Computed values

According to r²SCAN, TiTlCs2Cl6 [R-3] has a maximum site-projected spin moment of 0.875 Bohr magnetons. According to LDA, AlBa2SiP(010) surface [P21/m] (17.3 Å film) (remark: doubtful: it includes the strain energy of another functional's geometry) has a surface energy γ of 0.79 J/m^2. At the HISS level, Ag2CaSiSe4(100) surface [I222] (14.1 Å film) shows an EA of 4.29 eV. At the WC level, Be-site Rh (RhBe) in wurtzite beryllium oxide [P63mc] (1 in 18) shows a cell spin magnetic moment of 3 Bohr magnetons and a maximum site-projected spin moment of 1.580 Bohr magnetons. According to r²SCAN, a neutral missing Ta atom (VTa) (site 1 of 3) in Mo4Ta3Ti [P4/mmm] (32-atom cell) has a density of electronic states g(E) within roughly 0.4 eV on either side of the Fermi level of 0.904 states/eV per atom. At the GGA-PBEsol level, Nb2ZrC3(010) surface [Immm] (4.5 Å film) shows a surface energy γ of 1.86 J/m^2. At the PBEsol+SOC level, HNiOCl [R3m] shows a net magnetization of 0.50 μB/atom. According to HSE, Co3Si(100) surface [Pmmn] (5.9 Å film) has a net magnetization of 1.33 μB/atom. At the r²SCAN level, AlFe2Cr [F-43m] shows a density of electronic states g(E) within roughly 0.4 eV on either side of the Fermi level of 0.884 states/eV per atom, an electron spin polarization in an energy window around E_F of 24.28 % and a maximum site-projected spin moment of 2.759 Bohr magnetons. At the r²SCAN level, Al2YbGe2 [P-3m1] shows a density of 5.947 g/cc, a mean nearest-neighbour distance of 2.620 Å and a shortest interatomic distance of 2.529 Å. According to PET-MAD-S 1.6+D3(BJ) (machine-learned potential), Cs4KAu5 [P4/mmm] has a K_0 of 14 GPa. At the SevenNet-l3i5 (machine-learned potential) level, CuO (cupric oxide) [I4/m] shows a heat of formation of -0.50 eV atom⁻¹. As measured, CuO (C2/c) has a formation enthalpy of -0.83951 eV/atom (single crystal, 298.15 K). According to GGA-PBEsol, the (11-20) surface of InAl3Sb4 [R3m] (8.8 Å film) has an ionisation energy of 4.83 eV. At the HSE level, InCu3Se4(100) surface [I-42m] (14.0 Å film) shows a workfunction of 5.32 eV. According to r2SCAN+D3(BJ), NiAs-type titanium monoselenide has a density of electronic states g(E) within roughly 0.4 eV on either side of the Fermi level of 0.672 states/eV per atom. According to MVS, Bi4Y5S(001) surface [I4/m] (12.3 Å film) has a density of electronic states g(E) within roughly 0.2 eV on either side of the Fermi level of 0.236 states/eV per atom. At the HSE level, V substituting for Ge in Hf3Ge2 [P4/mbm] (1 in 12) shows a density of electronic states g(E) within roughly 0.4 eV on either side of the Fermi level of 0.465 states/eV per atom. At the HSE06@PBE level, AuYO2(10-10) surface [P63/mmc] (9.2 Å film) shows a theoretical lowest direct band-gap energy E_dir of 3.487 eV. At the LDA level, epsilon-SnAg3(100) surface [Pmmn] (9.6 Å film) shows a workfunction of 4.86 eV. At the HSE level, RhNb4Ta3(110) surface [P4/mmm] (9.2 Å film) shows a density of electronic states g(E) within roughly 0.2 eV on either side of the Fermi level of 0.852 states/eV per atom. According to GGA-PBEsol, Ge-site Na (NaGe) in argutite (germanium dioxide) (1 in 16) (remark: doubtful: the moment doesn't fit the electron count, so bands are partly filled on this k-mesh) has a theoretical maximum bandgap in the neighbourhood of the Fermi energy of 1.507 eV and a theoretical electronic gap between occupied and empty levels of 0.000 eV. Measurements on undoped GeO2 (rutile, P42/mnm) find a band gap of 4.6 eV (single crystal, spectroscopic ellipsometry). According to r2SCAN+D3(BJ), WNbS2Se2 [Cm] has an a-axis lattice constant of 25.78 Å, a unit-cell parameter b of 3.322 Å and a c-axis length of 5.752 Å. At the r²SCAN level, BeZn2Se2Te [P3m1] shows a theoretical maximum bandgap in the neighbourhood of the Fermi energy of 1.877 eV and a theoretical electronic gap between occupied and empty levels of 1.877 eV. At the GGA-PBEsol level, Zr3RhGa5 [P-62m] shows a cell volume per atom of 16.8 Å³/atom.